Calculated properties

Li5NbO5 (No. 15), neutral Li-site vacancy (VLi) (site 1 of 3), simulation box of 44 atoms; r2SCAN; average nearest-neighbor outward relaxation at the defect site 0.078 angstrom; displacement d_max of the most displaced host atom 0.217 angstrom
MgAg2SiTe4 (No. 121), Na substituting for Ag (NaAg), 1/8 substitution; HSE06; calculated width of the largest electronic gap close to E_F 1.441 eV; calculated E_gap (HOMO-LUMO) 1.441 eV
ScRhCuAl (No. 216); PBEsol; enthalpy of formation -0.7 eV atom⁻¹
ScGeBiTe4 (R3m), sheet, 1 layer; LDA; cleaving energy 0.3 J/m²
Co2PtNi2Al3 (Cmmm), neutral Co vacancy, 32-atom cell; HSE06; DOS within ~0.4 eV of E_F 0.297 states/eV per atom; spin polarisation in the vicinity of the Fermi level -9.37 %; M_tot per cell 11.24 μB; highest spin moment of any atom 1.692 μB
Ir7Al (No. 225), neutral Ir-on-Al antisite (IrAl), simulation box of 32 atoms; r2SCAN; DOS within ~0.4 eV of E_F 0.750 states/eV per atom
V2Ti2O7 (No. 12), (010) surface, 12.8 Å slab; HSE06 (remark: doubtful); calculated bandgap 0.5 eV
MoSi2C3 (No. 186), neutral Cu in an interstitial position (Cu(i)), simulation box of 48 atoms; rev-vdW-DF2; DOS within ~0.4 eV of E_F 0.341 states/eV per atom
BaCu2GeS4 (P3121), neutral S vacancy (site 2 of 2), 24-atom cell; HSE06; calculated width of the largest electronic gap close to E_F 2.418 eV; calculated E_gap (HOMO-LUMO) 2.418 eV [experiment: undoped BaCu2GeS4 (P3121): band gap 2.49 eV (UV-vis diffuse reflectance)]
ordered Mg2In2.5Ga0.5 (No. 2), neutral In-on-Mg antisite (InMg) (next to 1 Ga, 8 In and 3 Mg), simulation box of 30 atoms; HSE06; DOS within ~0.4 eV of E_F 0.346 states/eV per atom
BeHgZn2S4 (No. 160), Cu substituting for Zn (CuZn) (site 2 of 2), 1/8 substitution; DD-RSH-CAM; calculated width of the largest electronic gap close to E_F 1.805 eV; calculated E_gap (HOMO-LUMO) 0.000 eV
CaNbO4 (No. 2), (110) surface, 7.5 Å slab; PBEsol; E_surf 0.6 J/m²